Crystal  Space group  System  Theory  Remark  Result  experiment
Cu₃Si  Pmm2  -  GGA-PBEsol  -  lattice constant a 2.641 Å; lattice constant b 4.028 Å; lattice constant c 4.370 Å; density 7.815 g/cm³; mean distance to the nearest neighbour 2.490 Å  -
NbVF₆  I4/mmm  +4.5% biaxial strain in the (001) plane  GGA-PBEsol  -  lattice constant a 5.896 Å; lattice constant c 7.872 Å; density 3.129 g/cm³; mean distance to the nearest neighbour 2.014 Å; shortest distance from F to its first shell of neighbours 1.962 Å; longest distance from F to its first shell of neighbours 2.107 Å  -
Fe₇CoN₂  I4/mmm  -  r2SCAN meta-GGA  doubtful: two programs disagree under PBEsol  lattice constant a 5.404 Å  -
AgNCO  Cmcm  -  r2SCAN+D3(BJ)  -  lattice constant a 3.615 Å; lattice constant b 10.96 Å; lattice constant c 5.841 Å; density 4.304 g/cm³; mean distance to the nearest neighbour 1.437 Å  a = 3.88, b = 10.752, c = 5.804 Å (crystal structure redetermination, on the paper's own axes), density 4.107 g/cm³ (orthorhombic, single crystal, X-ray density, X-ray diffraction)
AgInZrTe₃  P2₁/m  -  r2SCAN meta-GGA  -  lattice constant a 8.957 Å; lattice constant b 4.188 Å; lattice constant c 10.13 Å; density 6.402 g/cm³; mean distance to the nearest neighbour 2.927 Å; β of the conventional cell 108.0 °  -
LuIn  P4/mmm  -  r2SCAN meta-GGA  -  lattice constant a 3.370 Å; lattice constant c 4.327 Å; density 9.790 g/cm³; mean distance to the nearest neighbour 3.219 Å; mean distance from Lu to its 12 nearest neighbours 3.269 Å  -
Ag₂B₂TeS₂Se  C2  +3.6% biaxial strain in the (001) plane  r2SCAN meta-GGA  -  lattice constant a 10.66 Å; lattice constant b 5.666 Å; lattice constant c 6.020 Å; density 5.495 g/cm³; mean distance to the nearest neighbour 2.191 Å; shortest distance from S to its first shell of neighbours 1.948 Å  -
Ca₄PbTe₅  I4/mmm  -  HSE06 hybrid DFT  -  lattice constant a 4.533 Å; lattice constant c 32.09 Å; density 5.064 g/cm³; mean distance to the nearest neighbour 3.191 Å; shortest distance from Ca to its first shell of neighbours 3.180 Å; longest distance from Ca to its first shell of neighbours 3.225 Å  -
CdPbGeO4  Pmc21  -  r2SCAN meta-GGA  -  lattice constant a 3.295 Å; lattice constant b 9.926 Å; lattice constant c 5.979 Å; density 7.747 g/cm³; mean distance to the nearest neighbour 2.089 Å; shortest distance from Ge to its first shell of neighbours 1.892 Å  -
CdZn₂SeTe₂  Imm2  -  HSE06 hybrid DFT  -  lattice constant a 4.322 Å; lattice constant b 4.351 Å; lattice constant c 18.48 Å; density 5.518 g/cm³; mean distance to the nearest neighbour 2.615 Å; mean distance from Cd to its 4 nearest neighbours 2.738 Å  -
Na₂ThAs₂  P3̄m1  -  r2SCAN meta-GGA  -  lattice constant a 4.489 Å; lattice constant c 7.558 Å; density 5.388 g/cm³; mean distance to the nearest neighbour 2.924 Å  -
V₂CuAl  P4/mmm  -  r2SCAN meta-GGA  -  lattice constant a 3.547 Å; lattice constant c 4.157 Å; density 6.109 g/cm³; mean distance to the nearest neighbour 2.508 Å  -